Calculated properties

Q: What does DFT-PBEsol give for MgZr3Co2 (110) (P4/mmm, tetragonal) (4.3 Å thick)?
A: The DOS near E_F (about ±0.2 eV) is 0.908 states/eV per atom and the largest single-site spin moment (m_max) is 0.000 μ_B.

Q: What does DFT-r2SCAN give for Co5PdNi6 (Cmmm, orthorhombic)?
A: The DOS near E_F (about ±0.4 eV) is 0.877 states/eV per atom, the spin polarisation near the Fermi level is -68.03 % and the largest single-site spin moment (m_max) is 2.081 μ_B.

Task: estimate the PET-OMAD-S (machine-learned potential) result for Zn6S5Se (C222).
Answer: incompressibility 73 GPa

Task: estimate the DFT-PBEsol result for the (11-20) surface of Mg4ZnSe5 (R3m) (8.3 Å film).
Answer: calculated band-gap energy 2.48 eV

Q: What does DFT-r2SCAN give for Si substituting for Al (12-fold site) in Ti2Co3Al3 (P4mm) (1 in 12)?
A: The energy of substitution is -0.18 eV.

Task: estimate the r2SCAN+rVV10 result for selenium incorporated on the arsenic sublattice in enargite (Cu3AsS4) (substitution level 1/4).
Answer: calculated largest energy gap near the Fermi level 0.332 eV and calculated gap between the highest occupied and lowest unoccupied levels 0.000 eV
As measured, undoped Cu3AsS4 (Pmn21) has a band gap of 1.24 eV.

Q: What does DFT-PBEsol give for ordered LaCd0.5Zn0.5PO (P-4m2, tetragonal)?
A: The lattice parameter a is 4.068 angstrom, the c-axis length is 8.864 angstrom, the mass density is 6.221 g cm⁻³, the mean nearest-neighbor separation is 2.470 angstrom and the average distance from P to its 4 nearest neighbors is 2.577 angstrom.

Task: estimate the DFT-r2SCAN result for IrPtSi (110) (F-43m, cubic) (6.0 Å thick) (remark: doubtful).
Answer: DOS near E_F (about ±0.2 eV) 0.597 states/eV per atom